formula; symmetry; case; theory; remark; result; experimental value
Ca1 O6 Rh2; P-31m; -; WC; -; "density of states within about 0.2 eV of the Fermi energy 0.856 states/eV per atom; DOS spin polarization near E_F 35.34 %; maximum local spin moment 0.395 μ_B"; -
In7 Sn2; P-31m; +0.8% isotropic strain within the (11-20) plane; r2SCAN+SOC; doubtful; density of states within about 0.2 eV of the Fermi energy 0.438 states/eV per atom; -
Hf1 Pd2 Si4 Ta3; Cm; -; r²SCAN; -; atomic volume 15.3 Å3/atom; -
Al3 Cu2 Ni1 Ti1 Y2; Amm2; -; GGA-PBEsol; -; bulk modulus 102 GPa; -
Hf1 N2 O1 Ti1; I4mm; -; r²SCAN; -; "elastic constant C33 277.0 GPa; elastic constant C44 23.93 GPa; Poisson's ratio (Hill) 0.378; polycrystalline longitudinal sound velocity 6.394 km/s; v_t (polycrystal) 2.832 km/s; Debye temperature from elastic constants 380.4 K"; -
Al3 As4 Ga2 In1 Sb2; Cm; +1.5% [100] uniaxial strain; HISS; -; atomic volume 25.6 Å3/atom; -
potassium metatantalate (KTaO3); R-3; -; r²SCAN; -; bulk modulus 84 GPa; KTaO3 (Pm-3m): bulk modulus = 230 GPa
ordered Cd0.5Zn0.5PbAs2; I-4; -; MS0; -; density of states within about 0.2 eV of the Fermi energy 0.051 states/eV per atom; -
Br2 Cl1 I6 Sc3; Cm; -; HSE06+D3(BJ); -; "Hill shear modulus 3.81 GPa; Young's modulus (Voigt–Reuss–Hill average) 10.11 GPa; highest zone-center phonon frequency of the computed cell 434.7 cm-1; energy of mixing ΔE_mix (reference states: ScBrI2 and ScClI2, both in space group Cm) 0.128 meV atom⁻¹; Poisson's ratio (Hill) 0.326"; -
MgCr2SnO6; R3; -; HSE; -; E_form -2.22 eV per atom; -
Ca2 La1 Ni1 Sr1; P4/mmm; -; GGA-PBEsol; -; bulk modulus 29 GPa; -
Ag5In; P4/mmm; -; LDA; doubtful: it includes the strain energy of another functional's geometry; E_form 0.03 eV per atom; -
Mg2 Pt2 Y1; I4/mmm; -; GGA-PBEsol; without LO-TO splitting; highest Γ-point phonon frequency 362 cm-1; -
Cl6 Li2 Ti1; R-3; -; SevenNet-l3i5+D3(BJ) (machine-learned potential); -; "elastic constant C44 7.41 GPa; Poisson's ratio (Hill) 0.250"; -
Ag1 Ga2 Li1 S4; I-42m; -1.2% isotropic strain within the (001) plane; SevenNet-l3i5 (machine-learned potential); without LO-TO splitting; highest Γ-point phonon frequency 394 cm-1; -
Mg4 Ni1 Tl1; I422; -; PET-OMat-S (machine-learned potential); -; "elastic constant C44 19.66 GPa; Poisson's ratio (Hill) 0.359"; -
Ag1 Al4 Si1; R-3m; -; rMS-RPBEl; -; density of states within about 0.2 eV of the Fermi energy 0.287 states/eV per atom; -
C2 Mg1 Na2 O6; R-3m; -; AM05; -; computed electronic band gap 3.48 eV; -
Br1 Cl2 Nb1 O1; C2/m; -; HSE06+D3(BJ); -; computed electronic band gap 3.21 eV; -
manganese hexafluorozirconate (MnZrF6); Fm-3m; at the lattice parameters of MnTiF6; HSE; -; "average distance from each atom to its closest neighbor 1.971 Å; average nearest-neighbor distance at the 6-coordinate Zr site 1.966 Å"; -
Cu2CdGeSe2S2; P1; -; HLE17; -; computed electronic band gap 0.91 eV; -
coesite (SiO2); C2/c; -1.2% biaxial strain in the (100) plane; PET-OMAD-S (machine-learned potential); -; atomic volume 11.4 Å3/atom; unstrained SiO2 (C2/c): volume = 11.45 Å³/atom (diffraction)
Al1 Pt1 Zn2; P4/mmm; -; HISS; -; computed electronic band gap 0.00 eV; -
RbNa2AgO2; Pnnm; -; MACE-MPA-0 (machine-learned potential); -; E_form -1.09 eV per atom; -